Crystal  Space group  System  measured  Method  Volume per atom [Å^3/atom]
orthorhombic MoPSb  Cmc2$_1$, #36  (100)-plane biaxial strain: -2.4%  -  r2SCAN  17.4
tetragonal CdPb$_4$Se$_5$ (cadmium lead selenide)  I4/mmm, #139  (110)-plane biaxial strain: -1%  -  MACE-MPA-0 (machine-learned potential)  28.6
monoclinic Hf$_3$S$_5$Se$_5$Ti$_2$  Cm, #8  (010)-plane biaxial strain: -2%  -  r2SCAN+D3(BJ)  22.0
tetragonal Zn$_2$VSe$_4$ (zinc vanadium selenide)  I$\bar{4}$, #82  -  -  r2SCAN  24.3
triclinic C$_{13}$H$_6$S$_{12}$  P$\bar{1}$, #2  at a pressure of 0.5 GPa  C13H6S12 (P-1) at ambient pressure: volume = 15.35 Å³/atom (150 K, diffraction)  r2SCAN+D4  14.6
S  C2/c  at 6 GPa  S (C2/c) at ambient pressure: volume = 25.31 Å³/atom (163 K, diffraction)  r2SCAN+D3(BJ)  19.4
Zr5TaRu8Ga2  P2/m  +1.6% biaxial strain in the (100) plane  -  r2SCAN  16.4
tetragonal SSn$_2$Te  P4/mmm, #123  -  -  PBEsol  27.7